Computed values

Calculations on LiFeSnO<sub>4</sub> (space group C2) (on the lattice of LiFeTiO4) with DFT (PBE) yield a largest spin moment on one atom of 3.652 μB.

With DFT (PBEsol), we obtain for PbCaV2O6 (space group P4/mmm) (remark: doubtful) a largest spin moment on one atom of 0.338 μB.

Calculations on La<sub>2</sub>TiBiO<sub>6</sub> (space group R3) with HSE06 hybrid DFT yield a largest spin moment on one atom of 0.117 μB.

Experiment gives unstrained CdCr2S4 (normal cubic spinel, Fd-3m) an ordered moment of 3 μB (single crystal, for Cr, 2 K, SQUID magnetometry). With HSE06 hybrid DFT, we obtain for spinel cadmium chromium sulfide (+0.5% biaxial strain in the (001) plane) a largest spin moment on one atom of 2.878 μB.

In experiments on Ni2GeO4 (Fd-3m), the ordered moment is 2.2 μB (cubic, for Ni, 4.2 K). With r2SCAN meta-GGA, we obtain for spinel nickel germanate a largest spin moment on one atom of 1.680 μB.

Calculations on TlFeHfF<sub>7</sub> (space group Cmcm) with r2SCAN meta-GGA yield a largest spin moment on one atom of 3.730 μB.

Calculations on ReAg<sub>2</sub>Cl<sub>6</sub> (space group R-3) with DFT-LDA yield a largest spin moment on one atom of 2.304 μB.

With DFT (PBEsol), we obtain for a 2D sheet of VSeTe (+1% biaxial strain in its plane) a largest spin moment on one atom of 1.027 μB.

With DFT (PBE), we obtain for PrLiOS (space group P4/nmm) a largest spin moment on one atom of 1.942 μB.

With vdW-DF-C09, we obtain for LiCo3O6 (space group C2/m) (+2% biaxial strain in the (001) plane, other dimensions held) a largest spin moment on one atom of 0.540 μB, an energy relative to the unstrained cell of 9.850 meV/atom and a mean in-plane stress, positive in tension of 7.883 GPa.

Calculations on eta-carbide W<sub>4</sub>Ni<sub>2</sub>C with DFT (PBE) yield a largest spin moment on one atom of 0.000 μB.

Calculations on O3-type NaVS<sub>2</sub> with r2SCAN meta-GGA yield a largest spin moment on one atom of 1.821 μB.

With DFT (PBE), we obtain for ordered CsNiCl<sub>1.5</sub>I<sub>1.5</sub> (space group Cm) (+1% uniaxial strain along [001], other dimensions held) a largest spin moment on one atom of 1.366 μB, an energy relative to the unstrained cell of 0.289 meV/atom and a uniaxial stress, positive in tension of 0.357 GPa.

With LDA+U, we obtain for chromium monoxide (space group P4<sub>2</sub>/mmc) a largest spin moment on one atom of 3.382 μB.

Calculations on LiGdO<sub>2</sub> (space group I4<sub>1</sub>/amd) with DFT (PBEsol) yield a largest spin moment on one atom of 6.770 μB.

Calculations on Ba<sub>2</sub>MnOF<sub>6</sub> (space group Cc) with PBE+U yield a largest spin moment on one atom of 3.020 μB.